Computed values

* CsNbO3 in Pm-3m: r²SCAN bulk modulus 182 GPa
* InNaF4 in R-3m: PBE bulk modulus 61 GPa
* Ir3CoW2 in R-3m: PET-OMat-S (machine-learned potential) (remark: not the ground state) bulk modulus 294 GPa
* tetragonal TlInTe2 in I4/mcm: PBEsol bulk modulus 27 GPa [expt.: bulk modulus 19.4 GPa (tetragonal TlSe-type (B37), powder, high-pressure synchrotron XRD)]
* SrBa2Si6N2O12 in P3: MACE-MPA-0+D3(BJ) (machine-learned potential) bulk modulus 77 GPa
* Sn4Ni2CoAu in P2/m: PET-OMat-S (machine-learned potential) bulk modulus 102 GPa
* rock-salt NaF in Fm-3m: PET-MAD-S 1.6 (machine-learned potential) bulk modulus 54 GPa [expt.: bulk modulus 49 GPa (cubic, polycrystal, 293 K)]
* Sn3CSi8 in Cm: PBEsol bulk modulus 84 GPa
* rock-salt YP: r²SCAN bulk modulus 89 GPa
* InGaSc2O6 in Cm: MACE-MPA-0+D3(BJ) (machine-learned potential) bulk modulus 122 GPa
* Cd2ZnMg4O7 in Cm: SevenNet-l3i5 (machine-learned potential) bulk modulus 144 GPa
* Cd3Br4Cl2 in P-1: PET-OMat-S+D3(BJ) (machine-learned potential) bulk modulus 19 GPa